Computed values

We ran AM05 on HfF$_{2}$ (space group I4/mmm, no. 139) and found that its density of states within about 0.2 eV of the Fermi energy is 0.540 states/eV per atom and its average Fermi velocity is 3.734 10⁵ m/s.

We ran PBEsol on ZrPtGe (space group F-43m, no. 216) and found that its electron effective mass is 1.11 m₀.

When wurtzite zinc sulfide (space group P6$_{3}$mc, no. 186) (-3% biaxial strain in the (11-20) plane) is calculated with PBEsol, the unit-cell edge length a is 3.723 angstrom, the c lattice constant is 6.016 angstrom, the theoretical density is 4.355 g/cm³, the mean nearest-neighbour distance is 2.288 angstrom, the d$_{min}$(Zn–first shell) is 2.288 angstrom and the d$_{max}$ from Zn to its first coordination shell is 2.304 angstrom. As measured, unstrained ZnS (wurtzite 2H, P63mc) has a density of 4.09 g/cm³ (X-ray density). As measured, unstrained ZnS (wurtzite, P63mc) has a = 3.819, c = 6.247 Å.

When KNbO2 (space group P63/mmc) is calculated with PBEsol, the elastic tensor component C$_{13}$ is 56.80 GPa, the elastic tensor component C$_{33}$ is 298.4 GPa, the elastic tensor component C$_{44}$ is 74.84 GPa, the ν (Hill average) is 0.238, the v$_{L}$ (polycrystal) is 7.180 km/s and the transverse acoustic velocity v$_{T}$ in polycrystalline form is 4.210 km/s.

When SiSn (space group R-3m) is calculated with GFN1-xTB (tight binding), the average volume per atom is 26.5 Å3/atom.

When body-centered cubic potassium (at 6 GPa) is calculated with PBE, the density of states within about 0.2 eV of the Fermi energy is 0.711 states/eV per atom, the average Fermi velocity is 7.160 10⁵ m/s, the G$_{VRH}$ is 3.19 GPa, the aggregate Young's modulus Y (VRH) is 9.13 GPa, the elastic tensor component C$_{11}$ is 23.17 GPa and the elastic tensor component C$_{12}$ is 20.93 GPa. As measured, K (A2, Im-3m) at ambient pressure has a C12 of 3.14 GPa (single crystal, 298 K, adiabatic). As measured, K (Im-3m) at ambient pressure has a C11 of 4.16 GPa (6 K). As measured, K (bcc, Im-3m) at ambient pressure has a shear modulus of 1.3 GPa and a Young's modulus of 3.5 GPa (83 K).

When LuS (lutetium monosulfide) (space group Fm-3m, no. 225) (on the lattice of ScS) is calculated with PBEsol, the density of states within about 0.2 eV of the Fermi energy is 0.358 states/eV per atom, the average Fermi velocity is 10.66 10⁵ m/s, the isotropically averaged Drude plasma energy is 8.010 eV and the bulk resistivity × MFP, directional mean is 8.416 10⁻¹⁶ Ω m².

We ran r²SCAN on B2 CoGa and found that its EPC constant λ is 0.114 and its electronic mean free path at T = 300 K is 36.33 nm.